| crystal | symmetry | case | functional | remark | highest zone-center phonon frequency [cm⁻¹] | measured |
|---|---|---|---|---|---|---|
| Ti6O | P-31m | +1% biaxial strain in the (11-20) plane | DFT-r2SCAN | without LO-TO splitting | 499 | - |
| PdTeO₃ | P2₁/m, no. 11 | (001) biaxial strain, ε = +1% | r2SCAN+rVV10 | without LO-TO splitting | 705 | - |
| Mg4ZnO5 | R-3m | - | DFT-PBEsol | without LO-TO splitting | 661 | - |
| MgYAu₂Cd₂ | P-3m1, no. 164 | - | HSE12 | without LO-TO splitting | 228 | - |
| LaCu₂Al | P6₃/mmc, no. 194 | - | PET-OMat-S (machine-learned potential) | without LO-TO splitting | 298 | - |
| CsK₃Au₂Sb₂ | Pm, no. 6 | - | MACE-MPA-0 (machine-learned potential) | without LO-TO splitting | 176 | - |
| Sn₅GeSi₃C₃ | Cm, no. 8 | (010) biaxial strain, ε = -1% | DFT-r2SCAN | without LO-TO splitting | 591 | - |
| LiHTe | Ama2, no. 40 | - | DFT (LDA) | without LO-TO splitting | 1939 | - |
| RbAgInF₆ | C2, no. 5 | - | DFT-r2SCAN | without LO-TO splitting | 492 | - |
| MgZnCdS₃ | P1, no. 1 | - | DFT-PBEsol | without LO-TO splitting | 351 | - |
| Al₆PAs₂Sb₃ | P3m1, no. 156 | - | PET-MAD-S 1.6 (machine-learned potential) | without LO-TO splitting | 419 | - |
| SrCd₂F₆ | P-31m, no. 162 | - | DFT (LDA) | without LO-TO splitting | 428 | - |
| In₄GaAsP₄ | R3m, no. 160 | - | DFT-PBEsol | without LO-TO splitting | 351 | - |
| Pt2P3N | P21 | -4.5% uniaxial strain along [010], other dimensions held | DFT-PBEsol | without LO-TO splitting | 719 | - |
| Ga₄PBiSb₂ | R3m, no. 160 | - | PET-MAD-S 1.6 (machine-learned potential) | without LO-TO splitting | 344 | - |
| Mg₂TaCu | I4/mmm, no. 139 | - | PET-OMat-S (machine-learned potential) | without LO-TO splitting | 294 | - |
| MgZrFe₄ | F-43m, no. 216 | - | DFT-PBEsol | without LO-TO splitting | 340 | - |
| CdO | R3m, no. 160 | - | PET-OMAD-S (machine-learned potential) | without LO-TO splitting | 446 | CdO (rocksalt, Fm-3m): highest zone-centre phonon = 262 cm⁻¹ (infrared measurements) |
| zinc-blende BeS | F-43m | - | DFT-PBEsol | without LO-TO splitting | 579 | - |
| Mg₂Cd₃Te₅ | R3m, no. 160 | - | DFT-r2SCAN | without LO-TO splitting | 274 | - |
| W₃Mo₅ | P4/mmm, no. 123 | lattice parameters set to W₃Cr₅ values | DFT-HSE06 | without LO-TO splitting | 339 | - |
| Au₅AgGa | P4/mmm, no. 123 | - | DFT-PBEsol | without LO-TO splitting | 204 | - |
| Cu2ZnSiSSe3 | Cm | +0.8% biaxial strain in the (001) plane | DFT-HSE06 | without LO-TO splitting | 468 | - |
| Cd₂HgZnSe₃S | Pmm2, no. 25 | (001) biaxial strain, ε = -1.2% | DFT-HSE06 | without LO-TO splitting | 267 | - |
| Sr₂CAs₂ClBr | Cm, no. 8 | uniaxial strain ε = -1.5% along [010] | SevenNet-0+D3(BJ) (machine-learned potential) | doubtful: it relaxed to a cell whose proportions differ from the given one's by over 8%; without LO-TO splitting | 1058 | - |
| TaNiGa | F-43m | +2% biaxial strain in the (001) plane | DFT-PBEsol | without LO-TO splitting | 264 | - |
| CuGaSe₂ | P3m1, no. 156 | - | DFT-PBEsol | without LO-TO splitting | 269 | CuGaSe2 (chalcopyrite, I-42d): highest zone-centre phonon = 273 cm⁻¹ (single crystal, E mode, Raman) |
| WMoSi₂C₄ | P3m1, no. 156 | uniaxial strain ε = +2% along [0001] | DFT-r2SCAN | without LO-TO splitting | 794 | - |
| BeZn₃S₄ | P-43m, no. 215 | uniaxial strain ε = +0.8% along [001] | DFT (LDA) | without LO-TO splitting | 521 | - |
| MoCu₃ | Pmmn, no. 59 | lattice parameters set to MoNi₃ values | EAM (force field) | doubtful: it relaxed to a cell whose proportions differ from the given one's by over 8%; without LO-TO splitting | 309 | - |
| SnHgSe2 | R3m | - | r2SCAN+rVV10 | without LO-TO splitting | 200 | - |
| TiNb₂Mo | Fm-3m, no. 225 | - | DFT (LDA) | without LO-TO splitting | 242 | - |